1. Sc3AlN4 [C2/m]: DFT-r2SCAN theoretical widest gap in the density of states around EF 0.668 eV, theoretical highest occupied to lowest unoccupied eigenvalue gap 0.668 eV
2. LaCuOSe [P4/nmm, no. 129]: AM05 theoretical widest gap in the density of states around EF 1.606 eV, theoretical highest occupied to lowest unoccupied eigenvalue gap 1.606 eV [lab value: band gap 2.82 eV]